Computed values

In the lab, TiB (Pnma) shows a volume of 10.67 Å³/atom (diffraction).
Q: What does r²SCAN+SOC give for B27-TiB?
A: The V/N is 10.6 Å³/atom.

Q: What does DFT (r2SCAN) give for KCdCO3H (P-6m2)?
A: The V/N is 13.4 Å³/atom.

Task: estimate the PET-OMat-S+D3(BJ) (machine-learned potential) result for SiCl3 (R-3) (at 1.5 GPa).
Answer: V/N 25.6 Å³/atom

Task: estimate the PET-OMat-S (machine-learned potential) result for Fe₃Pd₂Pt₄Ni₃ (P2/m).
Answer: V/N 13.6 Å³/atom

Q: What does PET-OMat-S (machine-learned potential) give for NiGeO₂ (P1) (4 GPa)?
A: The V/N is 12.2 Å³/atom.

Q: What does PET-OMat-S (machine-learned potential) give for TiNbC (P3m1) (P3m1-type order, 50% pairs of dissimilar atoms)?
A: The V/N is 13.8 Å³/atom.

Task: estimate the DFT (r2SCAN) result for MgBr2 (I-42d).
Answer: V/N 33.5 Å³/atom

Q: What does DFT (r2SCAN) give for Ta₂Mo₅ (R3̄m) ((101̄0) biaxial strain, ε = +2%)?
A: The V/N is 16.6 Å³/atom.

Q: What does DFT (PBEsol) give for BaDyO₆I (P312)?
A: The V/N is 16.7 Å³/atom.

Task: estimate the rVV10 result for Eu₄PdCuZn₂ (P6̄m2).
Answer: V/N 28.7 Å³/atom

Q: What does DFT (PBEsol) give for ZnCu₂SiTe₃S (Pc)?
A: The V/N is 23.6 Å³/atom.

Q: What does MACE-MPA-0 (machine-learned potential) give for Sr₃NiBi₂O₉ (P3̄m1)?
A: The V/N is 14.5 Å³/atom.